Calculated properties

We ran r²SCAN+rVV10 on MnCu (P4/nmm) and found that its formation enthalpy is -0.06 eV per atom. We ran r2SCAN on Sc2Mn3Rh (Cmcm) and found that its formation enthalpy is -0.41 eV per atom. We ran r2SCAN on K2MnWO6 (Fm-3m) and found that its formation enthalpy is -2.17 eV per atom. We ran r2SCAN on Y2Cu2O5 (P21212) and found that its formation enthalpy is -2.46 eV per atom. Experiment gives Y2Cu2O5 (Pna21) a formation enthalpy of -2210 kJ/mol (powder, 298.15 K).